When Sr2CuO4 (I4/mmm) (+3% uniaxial strain along [001]) is calculated with PET-OMat-S (machine-learned potential), the average volume per atom is 13.6 Å³/atom.
When monoclinic Pd$_{4}$Au$_{3}$Ag (C2/m) ((100) in-plane biaxial strain of +3%) is calculated with DFT (PBE), the first-shell Pd bond distance (max.) is 2.956 Å and the strain perpendicular to the (100) plane is -3.808 %.
We ran DFT (PBE) on tetragonal Pb$_{2}$GaSbO$_{6}$ (P4/mmm) ((100) in-plane biaxial strain of +1%) and found that its average volume per atom is 13.2 Å³/atom.
When tetragonal GeGa$_{2}$Te$_{4}$ (I$\bar{4}$m2) is calculated with DFT-LDA, the average volume per atom is 26.3 Å³/atom.
When orthorhombic ordered In$_{0.6}$Al$_{0.4}$P (Imm2) is calculated with HSEsol, the calculated electronic band gap is 2.22 eV. In the lab, In0.6Al0.4P (alloy, P63mc) shows a band gap of 2.23 eV (nanostructure, 300 K, photoluminescence).
When NiAs-type CrSb (ferromagnetic (0001) sheets with alternating magnetization) is calculated with DFT (PBEsol) (remark: doubtful), the near-Fermi-level density of states (DOS, window half-width ≈ 0.4 eV) is 0.399 states/eV per atom.
When MgZn2HgSe4 (Pmm2) is calculated with PBE+D3(BJ), the average volume per atom is 24.9 Å³/atom.
When tetragonal CuBiOTe (P4/nmm) ((001) in-plane biaxial strain of -1%) is calculated with MACE-MPA-0 (machine-learned potential), the average volume per atom is 19.8 Å³/atom.
When orthorhombic LaScSb$_{4}$ (Amm2) is calculated with DFT (PBE), the ΔE$_{f}$ is -0.66 eV per atom.
We ran LDA+SOC on a sheet of TaS2 and found that its near-Fermi-level density of states (DOS, window half-width ≈ 0.2 eV) is 0.708 states/eV per atom.
We ran PBE+U on orthorhombic SrGd$_{2}$Nb$_{2}$O$_{9}$ (Cmc2$_{1}$) and found that its lattice constant a is 24.93 Å, its lattice parameter b is 5.587 Å and its c lattice constant is 5.719 Å.
When orthorhombic BaPbZr$_{2}$O$_{6}$ (Pmm2) is calculated with SevenNet-0 (machine-learned potential), the lowest optical-branch frequency at the BZ center (negative for an imaginary mode) is -78.66 cm^-1.
When orthorhombic TiTaW$_{2}$Co$_{12}$ (Amm2) ((001)-plane biaxial strain: +1.5%, cell clamped out of plane) is calculated with DFT (PBEsol), the average nearest-neighbour interatomic distance is 2.499 Å, the minimum first-shell distance around Ti is 2.507 Å and the first-shell Ti bond distance (max.) is 2.557 Å.
We ran DFT (PBE) on monoclinic ordered Ge$_{0.25}$Si$_{0.75}$O$_{2}$ (P2/m) ((001) in-plane biaxial strain of +1%) and found that its average volume per atom is 8.5 Å³/atom.
When trigonal YInN$_{2}$ (P3m1) is calculated with DFT (PBEsol), the lowest optical-branch frequency at the BZ center (negative for an imaginary mode) is 102.4 cm^-1.
We ran DFT (PBE) on tetragonal Mn$_{2}$Ir$_{3}$Cu$_{3}$ (P$\bar{4}$m2) (at 15 GPa) and found that its magnetic moment is 0.77 μ_B/atom.
When Ba3SrO4 (Pm-3m) is calculated with RPBE, the calculated electronic band gap is 2.48 eV.
When tetragonal ZrTaC$_{2}$ (P4/mmm) is calculated with r2SCAN meta-GGA, the bulk modulus B is 283 GPa.
We ran DFT (PBE) on monoclinic Ca$_{3}$Mg$_{3}$N$_{4}$ (P2/m) and found that its Debye temperature from elastic constants is 518.9 K.
When tetragonal ZrO$_{2}$ (shear strain of +2.25% between the [110] and [001] directions) is calculated with GW (G₀W₀@LDA), the calculated electronic band gap is 5.76 eV. In the lab, unstrained ZrO2 (tetragonal, P42/nmc) shows a band gap of 5.8 eV.
We ran DFT (PBEsol) on orthorhombic AgGaTe$_{2}$ (Ama2) and found that its average volume per atom is 30.0 Å³/atom. Experiment gives AgGaTe2 (I-42d) a volume of 29.51 Å³/atom (diffraction).
We ran HSE06@PBE on β-SnF2 (P212121) and found that its calculated electronic band gap is 4.11 eV.
We ran HSE06@PBE on orthorhombic NaHZnSiO$_{4}$ (P2$_{1}$2$_{1}$2$_{1}$) and found that its calculated electronic band gap is 5.42 eV.
When orthorhombic ordered Sn$_{0.25}$Ge$_{0.5}$Si$_{0.25}$O$_{2}$ (Pmmm) ((001) in-plane biaxial strain of +1.5%) is calculated with DFT (PBE), the average volume per atom is 10.3 Å³/atom.
When orthorhombic MgAg$_{2}$ (Immm) is calculated with DFT (PBEsol), the near-Fermi-level density of states (DOS, window half-width ≈ 0.4 eV) is 0.303 states/eV per atom and the E − E(Fd$\bar{3}$m) is -82.44 meV atom⁻¹.
We ran MACE-MPA-0 (machine-learned potential) on rhombohedral CdSnO$_{3}$ (R32) ((0001) in-plane biaxial strain of -3%) (remark: without LO-TO splitting) and found that its highest-frequency Γ mode without LO–TO splitting is 627 cm^-1.
When monoclinic ordered Hf$_{0.25}$Ti$_{0.75}$Si (Pm) is calculated with WC, the near-Fermi-level density of states (DOS, window half-width ≈ 0.2 eV) is 0.289 states/eV per atom.
We ran PBE+D3(BJ) on trigonal PtMoSe$_{2}$Te$_{2}$ (P3m1) and found that its average volume per atom is 22.1 Å³/atom.
We ran HSE06@PBE on a nanosheet of GeSb$_{2}$Se$_{2}$Te$_{2}$ (remark: doubtful) and found that its IP is 4.71 eV.
We ran rSCAN on zinc-blende CdTe (F$\bar{4}$3m) (+3.6% uniaxial strain parallel to [001]) and found that its lowest optical-branch frequency at the BZ center (negative for an imaginary mode) is 133.3 cm^-1.
When monoclinic InCu$_{7}$O$_{4}$ (C2/m) is calculated with PBE+D3(BJ) (remark: doubtful: it includes the strain energy of another functional's geometry), the ΔE$_{f}$ is -0.30 eV per atom.
We ran r2SCAN meta-GGA on Hf3Nb2N5 (R-3m) (at 3 GPa) and found that its near-Fermi-level density of states (DOS, window half-width ≈ 0.2 eV) is 0.304 states/eV per atom.